DFT results

Calculations on a neutral P vacancy defect (4-fold site) in Ca3 In1 Na3 P4 (space group P63mc) (44-atom cell) with HSE06 (remark: doubtful: the moment doesn't fit the electron count, so bands are partly filled on this k-mesh) yield a theoretical max. energy gap near EF of 1.697 eV, a theoretical highest occupied to lowest unoccupied eigenvalue gap of 0.000 eV, a net spin magnetization integrated over the cell of 0.502 μB and a maximum spin magnetic moment on a single atom of 0.012 μB.
Calculations on Ge1 O8 Ti1 Zr2 (space group Cmm2) with HSE06 yield a theoretical max. energy gap near EF of 3.776 eV and a theoretical highest occupied to lowest unoccupied eigenvalue gap of 3.776 eV.
With HSE06, we obtain for Sn substituting for Bi in Ca2BiSbO6 (space group R3) (1 in 4) a theoretical max. energy gap near EF of 1.585 eV, a theoretical highest occupied to lowest unoccupied eigenvalue gap of 0.926 eV, a net spin magnetization integrated over the cell of 1 μB and a maximum spin magnetic moment on a single atom of 0.364 μB.
With HSE06, we obtain for a Bi dopant on a Zr site in Ba3 O9 Pb1 Zr2 (space group P-3m1) (1 in 6) a theoretical max. energy gap near EF of 2.124 eV and a theoretical highest occupied to lowest unoccupied eigenvalue gap of 0.000 eV.
With vdW-DF2, we obtain for ordered Sn0.25Ge0.75Se0.25Te0.75 (space group Cm) a theoretical max. energy gap near EF of 0.349 eV and a theoretical highest occupied to lowest unoccupied eigenvalue gap of 0.349 eV.
Calculations on a neutral Al vacancy (site 5 of 7) in Al7P3As4 (space group R3m) (42-atom cell) with HSE12s (remark: doubtful: a hybrid seldom loses a moment, so this one has probably kept a false state from its start) yield a theoretical max. energy gap near EF of 0.628 eV, a theoretical highest occupied to lowest unoccupied eigenvalue gap of 0.000 eV, a net spin magnetization integrated over the cell of 0.000 μB and a maximum spin magnetic moment on a single atom of 0.427 μB.
With HSE06, we obtain for I substituting for S (site 4 of 4) in Ag2ZnSiS4 (space group Pc) (1 in 16) a theoretical max. energy gap near EF of 1.769 eV, a theoretical highest occupied to lowest unoccupied eigenvalue gap of 0.748 eV, a net spin magnetization integrated over the cell of 1 μB and a maximum spin magnetic moment on a single atom of 0.261 μB. Experiment gives undoped Ag2ZnSiS4 (Pc) an optical gap of 3.28 eV.
With HSE06, we obtain for a Zr dopant on a Mg site (4-fold site) in majindeite (Mg2Mo3O8) (1 in 4) (remark: doubtful: this method may have relaxed the cell to another structure than the given one) a theoretical max. energy gap near EF of 0.836 eV and a theoretical highest occupied to lowest unoccupied eigenvalue gap of 0.218 eV.
With r2SCAN, we obtain for an In dopant on a vanadium site in tetragonal zircon bismuth vanadate (1 in 6) a theoretical max. energy gap near EF of 2.242 eV and a theoretical highest occupied to lowest unoccupied eigenvalue gap of 0.000 eV.
With HSE06, we obtain for a neutral Si vacancy defect (site 1 of 2) in Ca1 N4 Si2 Zn1 (space group I-4) (40-atom cell) a theoretical max. energy gap near EF of 3.199 eV and a theoretical highest occupied to lowest unoccupied eigenvalue gap of 3.199 eV.
Calculations on a Te dopant on a S site in tin disulfide (space group C2/m) (1 in 24) with HSE06+D3(BJ) yield a theoretical max. energy gap near EF of 2.667 eV and a theoretical highest occupied to lowest unoccupied eigenvalue gap of 2.667 eV. Experimentally, SnS2 (P-3m1) has a band gap of 2.1 eV (n-type).
Calculations on a Hg dopant on an Au site in Au1 Ba2 In1 O4 (space group P4/mmm) (1 in 4) with HLE17 yield a theoretical max. energy gap near EF of 1.006 eV and a theoretical highest occupied to lowest unoccupied eigenvalue gap of 0.100 eV.
Calculations on a neutral O vacancy (site 1 of 3) in NaBiHf2O6 (space group Imm2) (30-atom cell) with HSE12 yield a theoretical max. energy gap near EF of 1.909 eV and a theoretical highest occupied to lowest unoccupied eigenvalue gap of 0.195 eV.
Calculations on InAlP2 (space group Cm) with LDA yield a theoretical max. energy gap near EF of 1.393 eV and a theoretical highest occupied to lowest unoccupied eigenvalue gap of 1.393 eV. When In0.5Al0.5P (zincblende random alloy, F-43m) is measured, the smallest direct gap is 2.6 eV (film, low-temperature optical absorption).
With r²SCAN+rVV10, we obtain for a Cl dopant on an O site in Cr1 O6 Sc1 Sr3 (space group R-3c) (1 in 24) (remark: not the ground state) a theoretical max. energy gap near EF of 1.780 eV and a theoretical highest occupied to lowest unoccupied eigenvalue gap of 0.119 eV.
With HSE06, we obtain for Ga substituting for Zn (site 1 of 4) in BeZn4S5 (space group R3m) (1 in 12) a theoretical max. energy gap near EF of 2.347 eV, a theoretical highest occupied to lowest unoccupied eigenvalue gap of 0.415 eV, a net spin magnetization integrated over the cell of 1 μB and a maximum spin magnetic moment on a single atom of 0.261 μB.
With optB88-vdW, we obtain for Ag1 Sc1 Se2 (space group P-421m) a theoretical max. energy gap near EF of 0.582 eV and a theoretical highest occupied to lowest unoccupied eigenvalue gap of 0.582 eV.
With r2SCAN, we obtain for N2 Sc1 Y1 (space group P2/m) a theoretical max. energy gap near EF of 0.443 eV and a theoretical highest occupied to lowest unoccupied eigenvalue gap of 0.443 eV.
Calculations on a neutral Sc interstitial in YScO3 (space group R-3) (40-atom cell) with r²SCAN+rVV10 yield a theoretical max. energy gap near EF of 4.228 eV and a theoretical highest occupied to lowest unoccupied eigenvalue gap of 0.000 eV. In experiments on YScO3 (phase not stated), the band gap is 5.8 eV (film, co-sputtered on Ge).
Calculations on neutral Hg on the Cd site (site 2 of 5) in Cd5 Hg1 S3 Se3 (space group Cm) (36-atom cell) with PBEsol yield a theoretical max. energy gap near EF of 0.358 eV and a theoretical highest occupied to lowest unoccupied eigenvalue gap of 0.358 eV.
Calculations on CaTiGe2O7 (space group C2) with TM yield a theoretical max. energy gap near EF of 3.330 eV and a theoretical highest occupied to lowest unoccupied eigenvalue gap of 3.330 eV.
Calculations on neutral Li on the Na site in F6 In1 Li2 Na1 (space group R3) (40-atom cell) with GW (G0W0@HSE06) yield a theoretical max. energy gap near EF of 10.20 eV and a theoretical highest occupied to lowest unoccupied eigenvalue gap of 10.20 eV.
With HSE06, we obtain for Te substituting for Nb in fergusonite YNbO4 (space group C2/c) (1 in 8) a theoretical max. energy gap near EF of 2.230 eV, a theoretical highest occupied to lowest unoccupied eigenvalue gap of 1.509 eV, a net spin magnetization integrated over the cell of 1 μB and a maximum spin magnetic moment on a single atom of 0.201 μB. Experimentally, undoped YNbO4 (monoclinic fergusonite, C2/c) has a band gap of 4.55 eV (powder, UV-vis diffuse reflectance).
Calculations on neutral S on the Se site (site 1 of 4) in Ge6 S1 Se4 Te1 (space group P3m1) (36-atom cell) with r²SCANh yield a theoretical max. energy gap near EF of 0.603 eV and a theoretical highest occupied to lowest unoccupied eigenvalue gap of 0.603 eV.
With r²SCAN+D3(BJ), we obtain for a Sn dopant on a Se site in cinnabar-type mercury selenide (1 in 12) a theoretical max. energy gap near EF of 0.416 eV and a theoretical highest occupied to lowest unoccupied eigenvalue gap of 0.416 eV. When undoped HgSe (F-43m) is measured, the band gap is 0.0 eV (zero-gap material).
With rVV10, we obtain for a neutral I-on-Br antisite in Y2O2BrI (space group P4mm) (48-atom cell) a theoretical max. energy gap near EF of 3.310 eV and a theoretical highest occupied to lowest unoccupied eigenvalue gap of 3.310 eV.
Calculations on a neutral Hg vacancy defect in Cd2 Hg1 Se3 (space group P21) (24-atom cell) with r²SCAN+D3(BJ)-ATM (remark: doubtful: the moment doesn't fit the electron count, so bands are partly filled on this k-mesh) yield a theoretical max. energy gap near EF of 0.795 eV and a theoretical highest occupied to lowest unoccupied eigenvalue gap of 0.000 eV.
With HSE06, we obtain for a Si dopant on a Ga site (site 1 of 3) in a sheet of ordered In0.25Ga0.75Se (8.33% Si) a theoretical max. energy gap near EF of 2.209 eV and a theoretical highest occupied to lowest unoccupied eigenvalue gap of 0.000 eV.
With optB88-vdW, we obtain for 2H-tungsten disulfide a theoretical max. energy gap near EF of 1.039 eV and a theoretical highest occupied to lowest unoccupied eigenvalue gap of 1.039 eV. Measurements on it find a band gap of 1.35 eV (layer-type).
Calculations on Cd7 Se6 Te1 (space group R3m) with MGGAC yield a theoretical max. energy gap near EF of 1.142 eV and a theoretical highest occupied to lowest unoccupied eigenvalue gap of 1.142 eV.
Calculations on a Na dopant on a Sr site in tetragonal strontium titanate (space group I4/mcm) (1 in 8) with r2SCAN (remark: doubtful: the moment doesn't fit the electron count, so bands are partly filled on this k-mesh) yield a theoretical max. energy gap near EF of 2.263 eV and a theoretical highest occupied to lowest unoccupied eigenvalue gap of 0.000 eV. In experiments on undoped SrTiO3 (perovskite, I4/mcm), the band gap is 3.26 eV (single crystal, 3 K, optical absorption).
Calculations on a neutral Th vacancy defect in thorium disulfide (space group Fm-3m) (48-atom cell) with HSE06 yield a theoretical max. energy gap near EF of 2.067 eV, a net spin magnetization integrated over the cell of 4 μB and a maximum spin magnetic moment on a single atom of 0.373 μB.